Simulation summary

Pb2MgTeO6 (No. 148) by r²SCAN => density 8.61 g/cm³, energy above competing phases 2 meV/atom, cohesive energy 4.28 eV/atom
MnNbO4 (No. 109) by r²SCAN => net magnetic moment 0.67 μB/atom
Cd2AuScTe4 (R-3m) by HSE => computed band gap 1.59 eV
La2MnTiO6 (No. 225) by r²SCAN+U => formation energy -3.26 eV/atom
SrMn4O8 (P-1) by r²SCAN+U => net magnetic moment 1.08 μB/atom
DyOCl (P4/nmm) by r²SCAN (remark: 4f moments left out) => net magnetic moment 0.00 μB/atom; vs measured: saturation moment per atom 3.067 μB (tetragonal PbFCl-type, single crystal, in a saturating field, along a, 2 K, magnetometry)
Fe4B (No. 127) by r²SCAN => density 7.47 g/cm³, energy above competing phases 100 meV/atom, cohesive energy 5.02 eV/atom, states at Fermi level 0.56 per eV per atom; vs measured: Fe4B (amorphous): density 7.4 g/cm³ (metallic glass)
PbSe (lead(II) selenide) (No. 146) by HSE => computed band gap 1.10 eV; vs measured: PbSe (cubic, Fm-3m): band gap 0.27 eV (300 K)
Fe2O(PO4) (No. 15) by PBE+U => net magnetic moment 0.00 μB/atom
Li2Mn2(SO4)3 (No. 42), element: Li by r²SCAN+U => mean binding energy of the Li 4.80 eV per atom, mean voltage for removing all the Li 4.80 V, swelling with the Li, against the emptied crystal 6.8 %, mean voltage of taking out all its Li 4.80 V
TaRuPt (No. 107) by r²SCAN => density 16.62 g/cm³, cohesive energy 7.02 eV/atom, states at Fermi level 0.54 per eV per atom
Mg3MnO4 (No. 59) by r²SCAN+rVV10 => net magnetic moment 0.00 μB/atom